First-principles data

## YSeF in Cmcm
HSE06 hybrid DFT results
V/N: 22.1 Å^3/atom
lab value: YSeF (Pnma): volume 21.28 Å³/atom (diffraction)

## CaMgZr12O26 in R-3
r2SCAN+rVV10 results
K_0: 211 GPa

## barium lead zirconium sulfide Ba3PbZrS6 in R-3c
r2SCAN meta-GGA results
K_0: 50 GPa

## LaOBr in P4/nmm
r2SCAN+rVV10 results
modulus of elasticity in shear: 34.8 GPa
modulus of elasticity in tension: 87.4 GPa

## BiAsO3 in P21/c
r2SCAN+D4 results
magnetic moment per atom: 0.00 μB per atom

## cesium silver telluride CsAgTe in P-1
HSE06 hybrid DFT results
calculated minimum direct band gap: 2.08 eV
bandgap calculated with spin–orbit coupling (SOC): 1.90 eV

## lanthanum cadmium antimonide LaCdSb2 in P4/nmm
r2SCAN+rVV10 results
formation energy per atom: -0.77 eV atom⁻¹

## orthorhombic LaGaO3 in Pnma, Mg on Ga's site
r2SCAN, against HSE06's band edges results
acceptor ionization energy: 0.66 eV
trap depth of the deepest defect level, relative to the nearest band edge: 0.66 eV

## magnesium iridium boride Mg2IrB2 in P4/mbm
r2SCAN meta-GGA results
K_0: 152 GPa

## tin oxide Sn3O4 in P42/mbc
HSEsol results
magnetic moment per atom: 0.00 μB per atom

## hafnium nickel boride HfNiB2 in Cmcm
r2SCAN meta-GGA results
formation energy per atom: -0.80 eV atom⁻¹

## samarium silver telluride SmAgTe2 in P21/c
HSE06 hybrid DFT results
remark: 4f levels left out
calculated energy band gap: 1.34 eV